Simulation summary

formula; space group; case; functional; remark; result; experimental value
HgIn₂Se₄; Fd3̄m; -; r2SCAN+rVV10; -; net magnetic moment μ 0.00 μ_B/atom; -
Cl₄F₆O₂; P1̄; -; diffusion Monte Carlo on cohesion (with LDA's fixed nodes); -; E_coh (DMC) 1.51 eV/atom; -
tetragonal H₂LiN; -; -; r²SCAN; -; net magnetic moment μ 0.00 μ_B/atom; -
Mg₂PtZr₇; P4/mmm; -; r²SCAN; -; "ρ 6.59 g/cm3; signed distance to the hull of all other phases (positive above) 73 meV per atom; crystal binding energy relative to isolated atoms 5.08 eV/atom; DOS at the Fermi level 1.01 per eV per atom"; -
C1b MnPdSb; -; -; r²SCAN; -; "maximum on-site magnetic moment 4.13 μB; saturation magnetic polarisation J_s 0.78 T; unsigned degree of spin polarisation at E_F 29 %; E(lowest non-FM order) − E(FM) 58 meV per magnetic atom"; ordered moment 3.95 μB (for Mn, XMCD sum rules), saturation moment per atom 1.32 μB (C1b)
Cd₂P₂Se₆; R3̄; -; DD-RSH-CAM with spin-orbit coupling; -; theoretical bandgap difference (lowest direct − fundamental, DD-RSH-CAM) 0.24 eV; -
FeH₆Sr₂; Fm3̄m; gap: G0W0, wavelength: 589, thickness: 500; r²SCAN; -; theoretical Kane parameter E_p for the transition across the lowest direct bandgap 0.00 eV; -
CCTO (CaCu₃O₁₂Ti₄); -; -; r²SCAN; -; bulk modulus B 228 GPa; bulk modulus 212 GPa (powder, energy-dispersive X-ray diffraction to 46 GPa at room temperature)
GaIn₃Zr₅; P6₃/mcm; -; r²SCAN; -; net magnetic moment μ 0.00 μ_B/atom; -
Nb₃Si; Cmmm; -; r²SCAN; -; "ρ 7.53 g/cm3; signed distance to the hull of all other phases (positive above) 272 meV per atom; crystal binding energy relative to isolated atoms 6.21 eV/atom; DOS at the Fermi level 0.73 per eV per atom"; Nb3Si (Ni3P type): density 7.3 g/cm³
Ba₂O₉Ta₃Ti₂; P4/mmm; -; r²SCAN; -; volume 12.9 Å3/atom; -
CeHN; P4/nmm; -; derived from r2SCAN and from the RPA on formation and cohesion (on PBE's orbitals); -; random-phase approximation (RPA) correction to the energy of formation 0.13 eV/atom; -
KVCl3; P63/mmc; -; r2SCAN+rVV10; -; volume 23.9 Å3/atom; -
double perovskite Ca₂CrO₆Re; -; -; r²SCAN; -; formation energy -2.60 eV/atom; -
GdNi₄Si; Cmmm; -; r²SCAN; the magnetic order is undecided; "maximum on-site magnetic moment 7.02 μB; saturation magnetic polarisation J_s 1.03 T; unsigned degree of spin polarisation at E_F 4 %; E(lowest non-FM order) − E(FM) 1 meV per magnetic atom"; saturation moment per atom 1.2 μB (powder, 5 K, magnetisation in 50 kOe)
BeO₃Pb; C2/m; -; r²SCAN; -; "ρ 7.92 g/cm3; crystal binding energy relative to isolated atoms 4.61 eV/atom"; -